Simulation summary

Compound, Symmetry, System, Method, Result, experiment
MnCuZn6, P4/mmm, -, PBEsol+SOC, electronic DOS in a window of about ±0.2 eV centered on the Fermi energy 0.327 states/eV per atom; largest local spin magnetic moment μ_spin 3.052 μB; largest orbital moment magnitude on any atom 0.013 μB, -
A15 Nb3Ir, -, (001)-plane biaxial strain: +0.5%, PBEsol, volume per atom 16.8 Å³/atom, unstrained Nb3Ir (Pm-3n): volume = 16.92 Å³/atom (diffraction)